[BLYP] YTiSi (P4/nmm), (100) face, 4.0 Å thin film (remark: doubtful): magnetization M = 0.37 μ_B/atom
[LDA (VWN)] CdI2-type FeBr2: magnetization M = 1.33 μ_B/atom; vs measured: saturation moment per atom = 1.416 μB (in a saturating field, 4.2 K, magnetization above the metamagnetic transition at 3.15 T)
[WC] FeSb2 (Pnnm), (010) surface, 6.5 Å film: magnetization M = 0.49 μ_B/atom
[PBE] CdMnS2 (R3m), (11-20) face, 6.1 Å thin film (remark: not the ground state): magnetization M = 1.25 μ_B/atom
[PBEsol] MnSe2 (Pa-3), (001) face, 8.7 Å thin film (remark: not the ground state): magnetization M = 0.74 μ_B/atom
[PBEsol] Fe, film, in (001) orientation,, around 7 angstroms thick, outermost iron swapped out for cobalt: magnetization M = 2.27 μ_B/atom
[PBE] ScHfCo2 (Fm-3m): magnetization M = 0.28 μ_B/atom
[PBE+D3(BJ)] 2H-VS2 (P63/mmc): magnetization M = 0.26 μ_B/atom
[PBE] CoAs (Pnma), (010) face, 7.0 Å thin film: magnetization M = 0.08 μ_B/atom
[PBE+D3(BJ)] CaNiPI (R3m), sheet, 2 layers: magnetization M = 0.11 μ_B/atom
[PBEsol] PdNi3 (Pmmm), (110) face, 6.2 Å thin film: magnetization M = 0.65 μ_B/atom
[PBE] CoPd (P-6m2): magnetization M = 1.13 μ_B/atom; vs measured: CoPd (alloy, Fm-3m): saturation moment per atom = 1.165 μB (magnetic induction)
[PBE] Sr2MnO4, (001) film, about 12 Å thick (remark: not the ground state): magnetization M = 0.43 μ_B/atom
[r2SCAN] FeCoNi (P3m1), (11-20) surface, 4.9 Å film: magnetization M = 1.86 μ_B/atom
[PBE] fcc Co, (110) face, 4.9 Å thin film: magnetization M = 1.74 μ_B/atom
[LDA] Mn2NiAu (P4/mmm), (110) face, 4.2 Å thin film: magnetization M = 2.17 μ_B/atom
[LDA] CoI2 (P-3m1), 2D slab, 2-layer stack: magnetization M = 0.45 μ_B/atom
[PBEsol] MnZnF2Cl2 (Cmmm), (100) face, 6.8 Å thin film: magnetization M = 0.83 μ_B/atom
[PBEsol] TiCu, (001) film, about 12 Å thick, with Zr for the outermost Ti: magnetization M = 0.00 μ_B/atom
[PBEsol] Pt2Ni3 (C2/m), (100) face, 3.7 Å thin film: magnetization M = 0.69 μ_B/atom
[rVV10] VCrP2Se8 (C2), 2D slab, 2-layer stack: magnetization M = 0.40 μ_B/atom
[PBE] Co2PtNiAl4 (Amm2): magnetization M = 0.22 μ_B/atom
[r2SCAN] CoPdNi (P3m1), (11-20) face, 6.5 Å thin film: magnetization M = 1.05 μ_B/atom
[RPBE] YNiO3 (Pnma): magnetization M = 0.19 μ_B/atom
[r2SCAN] CrFe2, (10-10) film, about 10 Å thick ({211} on the underlying cubic axes) (remark: doubtful): magnetization M = 1.39 μ_B/atom
[PBE] MnCoNi6 (P4/mmm): magnetization M = 1.11 μ_B/atom
[PBE] Hf5MnAs4 (C2/m): magnetization M = 0.15 μ_B/atom
[r2SCAN] VSnS4 (P2/m), 2D slab, 2-layer stack: magnetization M = 0.15 μ_B/atom
[PBEsol] CoPt (R-3m), (11-20) surface, 5.3 Å film: magnetization M = 1.15 μ_B/atom
[PBEsol] Co3B (Pnma), (100) face, 7.6 Å thin film: magnetization M = 0.90 μ_B/atom
[PBEsol] Mn2Fe3 (Fmmm): magnetization M = 1.59 μ_B/atom
[HSEsol] CoC2N2S2 (C2/m), 2D slab, 2-layer stack: magnetization M = 0.14 μ_B/atom